| compound | space group | system | expt. | method | remark | result |
|---|---|---|---|---|---|---|
| cadmium hydroxybromide | P63mc | (10-11) surface plane | - | r2SCAN+rVV10 | - | surface energy per unit area 0.45 J/m^2 |
| AgSn2Te3 | Immm | - | - | r2SCAN, with independent particles | - | imaginary refractive index k of the film at 365 nm 3.55; film n at 365 nm 1.69 |
| V2SiO5 | Fddd | - | - | Boltzmann equation in r2SCAN+U | without scattering by spins | ratio of maximum to minimum directional lattice thermal conductivity at 300 K from the Boltzmann transport equation with r2SCAN+U 2.47; r2SCAN+U BTE phonon thermal conductivity κ_ph in the direction of poorest heat conduction at 300 K 6.87 W/(m K); r2SCAN+U direction-averaged lattice thermal conductivity κ_L at 300 K 13.2 W/(m K) |
| γ-lithium beryllium silicate | - | - | - | r2SCAN with the gap of HSE06, with independent particles | - | maximum refractive index over all polarization directions at a wavelength of 1310 nm 1.61 |
| CdSc2S4 | Fd-3m | gap: HSE06, wavelength: 589, thickness: 500 | - | r2SCAN with independent particles and HSE06's gap, at long wavelengths | - | long-wavelength refractive index (IPA) 2.48; independent-particle birefringence Δn in the long-wavelength limit 0.000 |
| CaBPO5 | P3121 | - | - | DFT-HSE06 | - | calculated band gap E_g 7.38 eV |
| Ca3GaAs3 | Pnma | - | - | DFT-r2SCAN | - | maximum acousto-optic figure of merit M_2 for longitudinal waves 45.92 10⁻¹⁵ s³/kg; Brillouin figure (n⁷p²/ρv)_max 510.2 10⁻⁹ m² s/kg; mean refractive index change per unit pressure 3.61 10⁻³ per GPa; largest stress-optical coefficient 23.44 per TPa |
| Ti6SiN4 | Cmcm | - | - | DFT-r2SCAN | - | electrical resistivity at 300 K 62.0 uOhm cm |
| GdGa | Cmcm | - | ordered moment = 6.7 μB (for Gd, give or take 0.4, at 3.6 K, by neutron diffraction, on a powder) | DFT-r2SCAN | - | maximum magnetic moment on an individual atom 7.25 Bohr magnetons; magnetization 1.83 T; absolute spin polarisation at the Fermi level 16 %; energy gain of the FM state over the most stable alternative spin configuration 6 meV per magnetic atom |
| Sr2Sn3O8 | P63mc | - | - | DFT-r2SCAN | - | CBM Sn(s) fraction 24.5 % |
| In2PbSe | I-42d | (110) surface | - | r2SCAN+rVV10 | - | surface energy per unit area 0.38 J/m^2 |
| Ni5GaAl2 | Cmmm | - | - | DFT-r2SCAN | - | spin polarization of the current (negative for minority spin) 0.00 %; smallest unscreened plasma frequency for any polarisation direction 3.61 eV; plasma frequency maximized over polarization directions 4.39 eV; product of bulk resistivity and electron mean free path 13.1 10⁻¹⁶ Ω m²; ρ × λ (best axis) 10.9 10⁻¹⁶ Ω m²; product of bulk resistivity and mean free path along the least favourable axis 16.9 10⁻¹⁶ Ω m² |
| pyrochlore yttrium pyrogermanate | - | temperature: 300, mass of: Y, mass: 169.0 | - | Boltzmann equation in the hybrid HSE06, with Y's mass set to 169 | - | wave-like tunneling fraction of κ_L at 300 K from the HSE06 Boltzmann transport equation with one element's atomic mass altered 10.02 %; Γ_4ph/Γ_total of heat-carrying modes (300 K, BTE, HSE06, modified mass for one element) 11.4 %; median mean free path for heat conduction at 300 K from the phonon Boltzmann equation with HSE06 and a modified mass for one element 51.6 nm; lattice thermal conductivity along the a axis at 300 K from the Boltzmann transport equation using HSE06, with the mass of one element altered 5.91 W/(m K); κ_ph,b (300 K, HSE06 BTE, modified mass for one atomic species) 5.91 W/(m K); c-axis κ_L at 300 K (HSE06, phonon BTE, one element's mass modified) 5.91 W/(m K) |
| Cd3BeS4 | I-42m | - | - | r2SCAN, Reuss's bound at 300 K | - | Reuss bulk modulus K_R at 300 K (r2SCAN) 66.2 GPa |
| Ba3Mn2RuO9 | C2/m | - | - | r2SCAN+U | - | shear modulus G 57 GPa; modulus of elasticity 144 GPa |
| orthorhombic perovskite lanthanum scandate | - | - | - | Boltzmann equation in the hybrid HSE06 | - | coherence fraction κ_C/κ_L at 300 K (HSE06, BTE) 9.00 %; κ_L,max/κ_L,min at 300 K (HSE06, BTE) 1.18; HSE06-BTE phonon thermal conductivity at 300 K, minimised over all directions 4.57 W/(m K); avg. phonon linewidth/frequency (300 K, BTE, HSE06) 2.70 %; directionally averaged HSE06 κ_L at 300 K 5.02 W/(m K) |